DFT results

CdPtAl5 intermetallic in P4/mmm, tetragonal was studied in PBEsol (remark: without LO-TO splitting), where its highest-frequency Γ mode without LO–TO splitting equals 304 cm-1.
Within M08-HX, TiSi3C4 in P3m1, trigonal is found to have a theoretical energy band gap of 3.77 eV.
CuAu-ordered copper indium sulfide (under biaxial strain of +0.5% in the (001) plane) was studied in HSE06, where its cell volume per atom equals 21.6 Å3/atom. In the lab, unstrained CuInS2 (I-42d) shows a volume of 21.22 Å³/atom (diffraction).
AlN in F-43m (+3% biaxial strain in the (001) plane, other dimensions held) was studied in PET-OMat-S (machine-learned potential), where its E_strain equals 24.31 meV atom⁻¹ and its mean in-plane stress σ∥ (positive = tensile) equals 11.44 GPa.
smithsonite (zinc carbonate) (under biaxial strain of -3% in the (11-20) plane) was studied in LDA, where its theoretical minimum vertical band gap equals 4.609 eV.
MnP2 (manganese diphosphide) in P6/mmm, hexagonal was studied in r2SCAN+rVV10 (remark: not the ground state), where its ΔHf equals 0.35 eV atom⁻¹.
Within HSE06, Ti3Mo2Pt intermetallic in P4/mmm, tetragonal (6 GPa) is found to have a cell volume per atom of 15.1 Å3/atom.
Zr2SSeTe2 in Imm2, orthorhombic was studied in N12, where its ΔHf equals -0.91 eV atom⁻¹.